First-principles data

r²SCAN gives tetragonal HfNi2Si2 [I4/mmm] (pressure: 15 GPa) (remark: without LO-TO splitting) a top optical phonon of 580 cm-1. PET-OMAD-S (machine-learned potential) predicts that B2 CoGa (pressure: 3 GPa) (remark: without LO-TO splitting) has a top optical phonon of 246 cm-1. HSE06+D3(BJ) gives LiSeS7 [Cm] (remark: without LO-TO splitting) a top optical phonon of 728 cm-1. PET-MAD-S 1.6 (machine-learned potential) gives monoclinic Cu2ZnSnSe3Te [Cm] (biaxially strained by +2.4% in the (001) plane, cell otherwise fixed) (remark: without LO-TO splitting) a top optical phonon of 198 cm-1. SOGGA gives trigonal Hg2Cd4SeTe5 [P3m1] (remark: without LO-TO splitting) a top optical phonon of 184 cm-1. GGA-PBEsol gives CsLaSe2 [P-3m1] (remark: without LO-TO splitting) a top optical phonon of 160 cm-1. GGA-PBEsol predicts that tetragonal Cu2GaAlSe4 [I-42m] (remark: without LO-TO splitting) has a top optical phonon of 359 cm-1. PET-OMAD-S (machine-learned potential) predicts that hexagonal ordered Hf0.5Zr0.5B2 [P6/mmm] (remark: without LO-TO splitting) has a top optical phonon of 750 cm-1. GGA-PBEsol predicts that trigonal La3Ag2Al [P-3m1] (remark: without LO-TO splitting) has a top optical phonon of 207 cm-1. SevenNet-l3i5 (machine-learned potential) predicts that tetragonal TaGe [I4_1md] (remark: doubtful: it relaxed to a cell whose proportions differ from the given one's by over 8%; without LO-TO splitting) has a top optical phonon of 260 cm-1. GGA-PBEsol gives tetragonal Y3Ru2In [P4/mmm] (remark: without LO-TO splitting) a top optical phonon of 215 cm-1. r²SCAN predicts that orthorhombic Fe2Pd4CuPt [Cmmm] (pressure: 8 GPa) (remark: without LO-TO splitting) has a top optical phonon of 262 cm-1. r2SCAN+D4 predicts that orthorhombic Ga2Al2PAs3 [Fmm2] (remark: without LO-TO splitting) has a top optical phonon of 422 cm-1. PET-OMat-S (machine-learned potential) predicts that rhombohedral Mg2YBiO6 [R3] (remark: without LO-TO splitting) has a top optical phonon of 589 cm-1. GGA-PBEsol gives tetragonal MgHf2Au3 [P4/mmm] (remark: without LO-TO splitting) a top optical phonon of 235 cm-1. rigid-ion Morse (force field) gives Sr4SiGeO8 [F222] (remark: without LO-TO splitting) a top optical phonon of 880 cm-1. LDA gives delafossite silver indium oxide [R-3m] (under uniaxial strain of -2.4% in the [1-100] direction) (remark: without LO-TO splitting) a top optical phonon of 630 cm-1. When unstrained AgInO2 (3-layer polytype, R-3m) is measured, the highest zone-centre phonon is 614 cm⁻¹ (powder, Raman). PET-OMat-S (machine-learned potential) gives rhombohedral LiMgBi [R-3m] (remark: without LO-TO splitting) a top optical phonon of 276 cm-1. GGA-PBEsol gives InGaSe2 [C2/c] (remark: without LO-TO splitting) a top optical phonon of 270 cm-1. MACE-MPA-0 (machine-learned potential) gives orthorhombic Zr3C [Immm] (remark: without LO-TO splitting) a top optical phonon of 453 cm-1. LDA gives hexagonal Sc3Pb [P6_3/mmc] (remark: without LO-TO splitting) a top optical phonon of 242 cm-1. r²SCAN predicts that PbMg2H6 [P4/mmm] (remark: without LO-TO splitting) has a top optical phonon of 1760 cm-1. PET-MAD-S 1.6 (machine-learned potential) predicts that monoclinic Sc3HfZr2Ni6 [C2/m] (remark: without LO-TO splitting) has a top optical phonon of 236 cm-1. GGA-PBEsol predicts that orthorhombic VNb2TaC4 [Pmm2] (remark: without LO-TO splitting) has a top optical phonon of 714 cm-1.